First-principles data

When LiNbTe2 (P63/mmc) is calculated with PET-MAD-S 1.6 (machine-learned potential), the polycrystalline shear modulus in the Voigt-Reuss-Hill approximation is 35.14 GPa, the Young's modulus E in the Hill approximation is 85.84 GPa, the second-order elastic constant C11 is 110.8 GPa, the second-order elastic constant C12 is 29.08 GPa, the second-order elastic constant C13 is 28.80 GPa and the second-order elastic constant C33 is 74.88 GPa.
When B19 WIr is calculated with LDA, the electronic density of states near the Fermi level (within about 0.2 eV) is 0.623 states/eV per atom and the average band velocity magnitude at E_F is 5.497 10⁵ m/s.
When V2MoO6 (P-31m, No. 162) ((0001)-plane biaxial strain: +3.6%) is calculated with PBEsol, the electronic density of states near the Fermi level (within about 0.2 eV) is 0.446 states/eV per atom, the near-E_F spin polarization is 66.13 %, the largest local magnetic moment (spin contribution) is 1.392 μB, the elastic strain energy is 25.69 meV atom⁻¹ and the mean in-plane normal stress in the tension-positive convention is 11.76 GPa.
When SnGe2C3Si2 (P1, No. 1) ((001)-plane biaxial strain: +2.4%) is calculated with r2SCAN, the calculated E_g (direct) is 0.215 eV.
We ran r2SCAN on TiPdAu (I4mm, No. 107) and found that its electronic density of states near the Fermi level (within about 0.2 eV) is 0.458 states/eV per atom and its average band velocity magnitude at E_F is 4.096 10⁵ m/s.
When MnCu2 (Pnma) (on the lattice of MnPt2) is calculated with PBEsol, the electronic density of states near the Fermi level (within about 0.4 eV) is 0.649 states/eV per atom and the largest local magnetic moment (spin contribution) is 3.701 μB.
When Y3TaO7 (Cmcm, No. 63) is calculated with evGW0@r²SCAN, the calculated E_g (direct) is 5.903 eV.
We ran MACE-MPA-0 (machine-learned potential) on Co3Ni3Al5Ge (Cmm2) and found that its frequency of the lowest Γ-point optical mode (negative values denote imaginary frequencies) is 107.4 cm^-1.
We ran r2SCAN on B5N2Sb3 (Cm, No. 8) and found that its crystallographic density D_x is 5.701 g cm⁻³, its average nearest-neighbor distance is 1.840 Å, its lattice parameter along the a axis is 10.61 Å, its lattice parameter b is 3.432 Å, its c-axis lattice parameter is 8.130 Å and its conventional unit cell angle β is 118.3 °.
We ran PET-OMat-S (machine-learned potential) on Al6Si5 (R-3c, No. 167) (uniaxial strain ε = -1% along [0001]) and found that its elastic strain energy is 0.817 meV atom⁻¹ and its applied uniaxial stress (σ > 0 for tension) is -1.361 GPa.
When Ru5Mo3 (P4/mmm, No. 123) (cell parameters taken from W5Mo3) is calculated with r2SCAN, the bulk modulus K is 177 GPa.
We ran HSE06 on Ti3Cu2AgS8 (R-3m) and found that its calculated band-gap energy is 0.0 eV.
When MnPd3Zn4 (P4/mmm, No. 123) ((001)-plane biaxial strain: -1%) is calculated with PBEsol+DMFT, the long-time d-shell moment in the paramagnet (maximum over sites) is 2.856 μB and the maximum short-time (τ = 0) d-shell moment is 3.118 μB.
We ran r²SCAN+D3(BJ) on C2H2N2O (Pnma, No. 62) (remark: doubtful: it relaxed to a cell whose proportions differ from the given one's by over 8%) and found that its volume is 11 Å³ per atom.
We ran r2SCAN on ZrTiTa2V4Ge4 (Pmm2) and found that its formation energy from the elements is -0.6 eV/atom.
We ran PBEsol on cubic Ba2BiTaO6 and found that its calculated E_g (direct) is 2.511 eV. Experiment gives Ba2BiTaO6 (R-3) a band gap of 3.2 eV (film, 40 nm, optical absorption).
We ran MACE-MPA-0 (machine-learned potential) on CsRb3Gd4Se8 (R-3m, No. 166) and found that its bulk modulus K is 34 GPa.
We ran HISS on TiAu3 (Pm-3m, No. 221) and found that its volume is 18 Å³ per atom.
We ran LDA on HfZrIr2Co2In2 (P-4m2, No. 115) ((001) in-plane biaxial strain of -2.4%, no out-of-plane cell relaxation) (remark: doubtful) and found that its elastic strain energy is 23.80 meV atom⁻¹.
We ran PBEsol on Ta5C3P2 (R-3m, No. 166) (uniaxial strain ε = +3% along [0001]) and found that its electronic density of states near the Fermi level (within about 0.2 eV) is 0.269 states/eV per atom, its elastic strain energy is 11.16 meV atom⁻¹ and its applied uniaxial stress (σ > 0 for tension) is 9.636 GPa.
We ran r2SCAN on Co3Pd5 (P4/mmm, No. 123) and found that its electronic density of states near the Fermi level (within about 0.2 eV) is 0.784 states/eV per atom, its near-E_F spin polarization is -64.13 %, its largest local magnetic moment (spin contribution) is 2.231 μB and its μ_orb of the most magnetic element is 0.101 μB.
When Co4PtPd2Ni3 (P4mm, No. 99) (P = 20 GPa) is calculated with HSE06 (remark: doubtful: the run may have ended in a false, metastable or unconverged electronic or spin state), the magnetic moment per atom is 1.1 μ_B/atom.
When α-carbon monoxide (P213, No. 198) is calculated with HSE06+D3, the absorption edge at α = 10 μm⁻¹ is 8.000 eV, the 589 nm reflectivity is 2.133 %, the n at 589 nm is 1.342, the extinction coefficient κ (λ = 589 nm) is 0.000, the n at 193 nm is 1.457 and the extinction coefficient κ (λ = 193 nm) is 0.000. Measurements on CO (P213) find a refractive index of 1.3 (film, at 632.8 nm, 20 K, laser interferometry).
When Mn3Sn2 (Pnma, No. 62) ((001)-plane biaxial strain: -0.75%) is calculated with mTASK, the magnetic moment per atom is 2.1 μ_B/atom.
When Hf4MnFe3 (P4/mmm, No. 123) is calculated with PET-OMat-S (machine-learned potential), the polycrystalline shear modulus in the Voigt-Reuss-Hill approximation is 78.36 GPa, the Young's modulus E in the Hill approximation is 203.2 GPa, the second-order elastic constant C11 is 323.1 GPa, the second-order elastic constant C12 is 91.15 GPa, the second-order elastic constant C13 is 87.12 GPa and the second-order elastic constant C33 is 320.0 GPa.
We ran PET-OMat-S (machine-learned potential) on CuGeSiP3 (Cm, No. 8) and found that its formation energy from the elements is -0.1 eV/atom.
When Sc3Sb2Te (P63/mmc, No. 194) (uniaxial strain ε = +2% along [1-100]) is calculated with r2SCAN, the calculated band-gap energy is 0.0 eV.
We ran HSE06+D3 on C4H12F4O2Se2Sn2 (P-1, No. 2) and found that its calculated band-gap energy is 4.8 eV.
We ran ωB97X on Cu3AgTiTe4 (I222, No. 23) ((001) in-plane biaxial strain of -2.4%, no out-of-plane cell relaxation) and found that its calculated E_g (direct) is 5.752 eV.
We ran rev-vdW-DF2 on WMo3S4Se2Te2 (P3m1, No. 156) and found that its volume is 20 Å³ per atom.
When C14H22CuN4 (P-1, No. 2) (P = 0.5 GPa) is calculated with SOGGA11 (remark: doubtful), the average electron effective mass is 7.92 m_0.
We ran HSE06 on NaLi2AcP2 (P-3m1, No. 164) (+1.6% strain along [0001], no Poisson relaxation) and found that its absorption edge at α = 10 μm⁻¹ is 2.187 eV, its 589 nm reflectivity is 31.68 %, its n at 589 nm is 3.534, its extinction coefficient κ (λ = 589 nm) is 0.368, its n at 193 nm is 2.073 and its extinction coefficient κ (λ = 193 nm) is 2.508.